Q: What does HSE06+D3(BJ) give for C$_{34}$H$_{42}$N$_6$NiS$_4$ (P-1, triclinic) (remark: doubtful: the cell isn't fully relaxed)?
A: The calculated smallest direct gap is 1.380 eV.

Q: What does SOGGA11-X give for InPbGaF6 (P312) (on the lattice of InCdGaF6)?
A: The calculated smallest direct gap is 5.518 eV and the median energy of the optical transitions is 10.11 eV.

Q: What does DFT (PBEsol) give for Ba$_2$MgMoO$_6$ (Fm-3m, cubic)?
A: The energy of formation is -2.7 eV/atom.

Q: What does r²SCAN+rVV10 give for C6H4S4 (P-1) (at 1.5 GPa)?
A: The volume is 13 Å³/atom.
When C6H4S4 (P-1) at ambient pressure is measured, the volume is 14.46 Å³/atom (100 K, diffraction).